Calculated properties

We ran DFT-r2SCAN on Hf2AuC in P63/mmc and found that its shear modulus is 64 GPa and its Young's modulus is 170 GPa.
We ran r²SCAN+U on FeVO4 in C2/m and found that its shear modulus is 47 GPa and its Young's modulus is 128 GPa.
We ran DFT-r2SCAN on Ag₃Cd₂In in P3̄m1, no. 164 and found that its shear modulus is 19 GPa and its Young's modulus is 52 GPa.
We ran r²SCAN+U on FeO (iron monoxide) in P4₂/mmc, no. 131 and found that its shear modulus is 25 GPa and its Young's modulus is 71 GPa. Measurements on FeO (wüstite, Fm-3m) find a shear modulus of 47 GPa (298 K, polycrystalline average).
When K₂Cu₃(SeO₃)₄ in P1̄, no. 2 is calculated with r²SCAN+U, the shear modulus is 18 GPa and the Young's modulus is 44 GPa.
We ran DFT-r2SCAN on Bi₂In₂Ga₃SnO₁₁ in P3m1, no. 156 and found that its shear modulus is 47 GPa and its Young's modulus is 127 GPa.
We ran DFT-r2SCAN on Li3Ag5Si4P8 in P2 and found that its shear modulus is 36 GPa and its Young's modulus is 94 GPa.
When Sc₄O₅ in I4/m, no. 87 is calculated with DFT-r2SCAN, the shear modulus is 104 GPa and the Young's modulus is 259 GPa.
We ran r²SCAN+U on Ag₄Mn₃O₈ in R3̄m, no. 166 and found that its shear modulus is 44 GPa and its Young's modulus is 119 GPa.
When Li2SrTiS4 in I-42m is calculated with DFT-r2SCAN, the shear modulus is 18 GPa and the Young's modulus is 48 GPa.
We ran r²SCAN+rVV10 on Bi₂SbAs in Fd3̄m, no. 227 and found that its shear modulus is 40 GPa and its Young's modulus is 99 GPa.
We ran r²SCAN+rVV10 on Bi₂Te₃ (dibismuth tritelluride) in P3̄m1, no. 164 and found that its shear modulus is 15 GPa and its Young's modulus is 37 GPa. Experiment gives Bi2Te3 (R-3m) a shear modulus of 18 GPa (polycrystal, 300 K, resonant ultrasound) and a Young's modulus of 47 GPa (polycrystal, 300 K, resonant ultrasound).